Computed values

Mg2IrCu3 (R-3m) by r2SCAN meta-GGA -> mean density of states in a window of roughly ±0.4 eV centred on E_F 0.418 states/eV per atom
Cu3In2FeS6 (C2) by PBEsol+SOC (remark: not the ground state) -> mean density of states in a window of roughly ±0.4 eV centred on E_F 0.367 states/eV per atom, highest spin moment of any atom 3.144 μB, maximum absolute m_orb over all atomic sites 0.055 μB
monoclinic Zn2Ag4Ca3Sr3 (C2/m) by r2SCAN meta-GGA -> mean density of states in a window of roughly ±0.4 eV centred on E_F 0.704 states/eV per atom, highest zone-center phonon frequency of the computed cell 159.5 cm^-1, mixing energy relative to Ca3Ag2Zn and Sr3Ag2Zn in the Cmmm structure 18.14 meV/atom
monoclinic TaTi3Se6Te2 (P2/m) by rev-vdW-DF2 -> mean density of states in a window of roughly ±0.4 eV centred on E_F 0.498 states/eV per atom
tetragonal Al4Hg3InZn4 (I4mm) by HSEsol+SOC (remark: doubtful) -> mean density of states in a window of roughly ±0.4 eV centred on E_F 0.280 states/eV per atom
rhombohedral Ni4CaO8 (R-3m) by DFT (PBEsol) -> mean density of states in a window of roughly ±0.4 eV centred on E_F 0.614 states/eV per atom, spin polarization near the Fermi level 32.30 %, highest spin moment of any atom 1.234 μB
cubic Ga4Mn (Im-3m) by MVS -> mean density of states in a window of roughly ±0.4 eV centred on E_F 0.243 states/eV per atom, highest spin moment of any atom 2.317 μB; vs lab value: ordered moment = 0.8 μB (for Mn, at 1.5 K, by neutron powder diffraction, on a polycrystal)
monoclinic PtSnS2SeTe (Cm) by vdW-DF3-opt1 -> mean density of states in a window of roughly ±0.4 eV centred on E_F 0.152 states/eV per atom, mixing energy relative to Pt2S2SeTe and Sn2S2SeTe in the Cm structure -35.70 meV/atom